Simulation summary

compound & symmetry & theory & remark & magnetic moment [μB per atom] & experiment \\
\hline
strontium hexafluorogermanate (SrGeF6) & #166 & r²SCAN & - & 0.00 & - \\
VMo2S4 & #12 & r²SCAN & - & 0.00 & - \\
Gd3Ni2 & #148 & r²SCAN & the magnetic order is undecided & 4.63 & Gd3Ni2 (C2/m): net moment = 4.2 μB/atom (at 5 K, by magnetisation, on a polycrystal) \\
Cu6Ga4S9 & P1 & r²SCAN & - & 0.00 & - \\
PbYBiO6 & P312 & r²SCAN & - & 0.00 & - \\
sodium aluminum tetrafluoride (NaAlF4) & #63 & r2SCAN+rVV10 & - & 0.00 & - \\
Ac3In & #221 & r2SCAN+rVV10 & - & 0.00 & - \\
CaNdNi2 & #160 & r²SCAN & 4f moments left out; the magnetic order is undecided & 0.02 & - \\
Al4CON2 & #82 & HSE06 & - & 0.00 & - \\
LiZnInO3 & #44 & r²SCAN & - & 0.00 & - \\
Lu3Zr4Pd8 & #107 & r²SCAN & - & 0.00 & - \\
PtS6Cl2 & #14 & vdW-DF3-opt2 & - & 0.00 & - \\